compound & space group & case & method & remark & result & measured \\
\hline
Au$_{2}$BrTl$_{2}$ & I4/mmm & - & r2SCAN+rVV10 & - & share of sunlight that a flat surface absorbs 54 %; plasmonic quality −ε1/ε2 at 633 nm 0.00; reflectance at 633 nm 30 %; contrast of the reflectance between polarisations at 633 nm 19 points & - \\
NaNbTe2 & P63/mmc & - & r2SCAN meta-GGA & - & magnetic moment 0.00 μB/atom & - \\
Sr3Ge2N2 & P21/m & - & r2SCAN, from the Fermi surface & - & mean plasma frequency 2.29 eV & - \\
Dy$_{2}$S$_{6}$Sc$_{3}$ & C2/m & - & PBEsol with Hubbard-I f levels & - & calculated gap in the Hubbard-I limit, where it is zero or a 4f level sets it 0.0 eV & - \\
TlSbS$_{2}$ (thallium antimony sulfide) & R-3m & - & vdW-DF-cx & - & calculated band gap 0.00 eV & TlSbS2 (P-1): band gap 1.54 eV (300 K, indirect, electroabsorption) \\
CaAl$_{2}$O$_{4}$ (monocalcium aluminate) & C2 & - & r2SCAN meta-GGA & - & static dielectric constant 14.8 & - \\
CuIr$_{3}$LiZn & P-6 & - & GGA-PBE & - & density 14.42 g/cm³; energy above competing phases 68 meV/atom; cohesive energy 4.81 eV/atom; states at Fermi level 0.99 per eV per atom & - \\
stannite Cu2HgSiTe4 & I-42m & - & r2SCAN+rVV10 & - & magnetic moment 0.00 μB/atom & - \\
Cu$_{2}$P$_{2}$Sr & I4/mmm & - & r2SCAN meta-GGA & - & density 5.53 g/cm³; energy above competing phases 23 meV/atom; cohesive energy 3.91 eV/atom; states at Fermi level 0.21 per eV per atom & - \\
Al$_{2}$Ge$_{2}$Mg & P-3m1 & - & GGA-PBEsol & - & density 3.81 g/cm³; states at Fermi level 0.20 per eV per atom & - \\
AlK$_{4}$NaS$_{4}$ & I222 & - & HSE06 hybrid DFT & - & calculated least direct gap 3.95 eV; density 1.95 g/cm³; energy above competing phases 1 meV/atom & - \\
LuSbTe & P4/nmm & - & r2SCAN meta-GGA & - & volume 27.1 Å³/atom & - \\
I$_{3}$La$_{2}$N & C2/c & - & r2SCAN meta-GGA & - & density 5.62 g/cm³; energy above competing phases 47 meV/atom; cohesive energy 4.55 eV/atom & - \\
CaPPt & Pmc2$_{1}$ & - & r2SCAN+rVV10 & - & volume 19.5 Å³/atom & - \\
CdHg$_{2}$ & I4/mmm & - & r2SCAN+rVV10 & - & width of the hyperbolic range of photon energy 0.00 eV; chroma C* 6; lightness L* 90; redness a* 4; yellowness b* 5; least plasma energy over polarisations 7.64 eV & - \\
As$_{2}$Mg$_{2}$Zn & P3m1 & - & r2SCAN meta-GGA & - & density 4.38 g/cm³; cohesive energy 2.73 eV/atom & - \\
LiLuTe$_{2}$ & P-3m1 & - & HSE06 hybrid DFT & - & calculated least direct gap 2.70 eV & - \\
Li$_{3}$SbS$_{3}$ (lithium thioantimonite) & R3m & - & r2SCAN meta-GGA & - & hydrostatic piezoelectric coefficient 1.8 pC/N; least principal strain coefficient in a field along the polar axis -3.7 pC/N; largest piezoelectric shear coefficient 14.3 pC/N; largest coupling of a shear thickness vibration 3.4 % & - \\
CeZr2O6 & Immm & - & r2SCAN+rVV10 & - & magnetic moment 0.00 μB/atom & - \\
Cs$_{3}$PO$_{4}$ (caesium phosphate) & I-42m & - & r2SCAN meta-GGA & without LO-TO splitting & highest zone-center phonon 972 cm-1 & - \\
NdReOsB2 & Fdd2 & - & r2SCAN meta-GGA & 4f moments left out & magnetic moment 0.00 μB/atom & - \\
Pd$_{2}$PtSiTb & P4mm & - & r2SCAN meta-GGA & - & volume 17.7 Å³/atom & - \\
BaPbF$_{6}$ (barium hexafluoroplumbate) & Cmme & - & a learned potential, on a structure that the potential relaxed and DFT didn't & - & volume by a learned potential, on a structure that it relaxed and DFT didn't 14.95 Å³ per atom; formation energy by a learned potential, on a structure that it relaxed and DFT didn't -2.832 eV per atom; energy above rivals by a learned potential, on a structure that it relaxed and DFT didn't 33 meV per atom & BaPbF6 (R-3m): volume 15.08 Å³/atom (diffraction) \\
Br$_{2}$Ca$_{3}$H$_{4}$ & I4/mmm & - & r2SCAN+rVV10 & - & magnetic moment 0.00 μB/atom & - \\
NaNdTi2O6 & Pmn21 & - & r2SCAN meta-GGA & - & electronic permittivity 5.61; lowest optical vibration 85 cm⁻¹; highest vibration at Γ, with the longitudinal shift 819 cm⁻¹; largest principal refractive index 2.39; largest principal Born charge of Ti 6.86 e & - \\
LuTcB4 & Pmma & - & r2SCAN meta-GGA & - & volume 9.7 Å³/atom & - \\
Be$_{2}$F$_{6}$KLi & P4$_{2}$/nnm & - & r2SCAN+rVV10 & - & volume 19.4 Å³/atom & - \\
BiHfRb$_{3}$S$_{2}$ & Imm2 & - & r2SCAN+rVV10 & - & calculated band gap 2.06 eV & - \\
BrInPb$_{2}$Se$_{2}$ & Imm2 & - & r2SCAN meta-GGA & - & formation energy -0.64 eV/atom & - \\
Si2SbH & Pnma & - & r2SCAN+D4 & - & density 3.47 g/cm³ & - \\
O$_{2}$Te$_{3}$Th$_{2}$ & P4mm & wavelength: 633, thickness: 10 & GGA-PBEsol & - & least plasma energy over polarisations 0.39 eV; reflectance at 633 nm 32 %; plasmonic quality −ε1/ε2 at 633 nm 0.00; lightness L* 64; redness a* 0.00; yellowness b* -1 & - \\
Cs2MnAuAs & P4/nmm & - & r2SCAN+rVV10 & - & largest atomic moment 3.86 μB; magnetisation 0.00 T; size of the spin polarisation at Fermi level 0.0 %; lead of parallel spins over the best other order -226 meV per magnetic atom & - \\